DFT results

compound	space group	case	measured	functional	remark	result
Mn2OSe	P-4m2	+2% biaxial strain in the (001) plane	-	rVV10+U	-	net magnetic moment 0.00 μB per atom
orthorhombic Ag2PbGeS4	#40	-	Ag2PbGeS4 (phase not stated): formation enthalpy = -303.6 kJ/mol (298 K, saturated solid solution based on the compound, extrapolated from 240-290 C, EMF)	PBEsol	-	formation energy -0.19 eV per atom
SnO2	Fd-3m	-	SnO2 (P42/mnm): volume = 11.92 Å³/atom (diffraction)	PBEsol	-	volume 29.9 Å³ per atom
trigonal AgCuSn	#156	-	-	PBEsol	-	formation energy 0.16 eV per atom
trigonal Al3P2Sb	#156	-	-	r2SCAN	-	elastic constant C33 155.8 GPa; elastic constant C44 37.56 GPa; Poisson's ratio (Hill average) 0.257; Vickers hardness (empirical estimate) 6.572 GPa; longitudinal speed of sound in a polycrystal 6.499 km/s; transverse speed of sound in a polycrystal 3.717 km/s
orthorhombic MnFe2	#65	+1% (001) biaxial strain	-	PBE	-	density of states within about 0.2 eV of the Fermi level 1.135 states/eV per atom; spin polarisation near the Fermi level 50.13 %; largest spin moment on one atom 2.288 μB; energy relative to the unstrained cell 2.731 meV/atom; mean in-plane stress, positive in tension 3.851 GPa
fluorite-type SiO2	Fm-3m	-	SiO2 (P42/mnm): optical gap = 8.75 eV (single crystal, 290 K, optical absorption threshold)	PBEsol	-	computed smallest direct gap 1.867 eV
hexagonal VNbCN	#187	-	-	PBEsol	-	transverse speed of sound in a polycrystal 4.065 km/s; elastic Debye temperature 603.0 K
ZrS2	-	sheet, -1% biaxial strain in its plane	-	PBE	-	ionization potential 6.40 eV
trigonal ZrSi3C3Sn	#156	-	-	PET-OMAD-S (machine-learned potential)	-	volume 14.3 Å³ per atom
ZrCo3B4	P63/m	-	-	PBE	-	net magnetic moment 0.00 μB per atom
SrPbZr2O6	Pmm2	on the lattice of CaPbZr2O6	-	HSE06@PBE	-	computed smallest direct gap 4.917 eV
CdI2-type hafnium diselenide	-	-3% (0001) biaxial strain	-	PBE+D3(BJ)	without LO-TO splitting	highest zone-center phonon frequency 231 cm⁻¹
InP	R-3m	-	InP (cubic, F-43m): band gap = 1.34 eV (293 K)	HSE06@PBE	-	computed smallest direct gap 1.156 eV
wurtzite cadmium selenide	#186	+2.4% (0001) biaxial strain	unstrained CdSe (hexagonal, P63mc): band gap = 1.74 eV	PBE+D3(BJ)	-	computed smallest direct gap 0.544 eV
monoclinic RuSbS	#14	uniaxial strain ε = -0.75% along [010]	-	GLLB-SC	-	mean electron effective mass 1.64 electron masses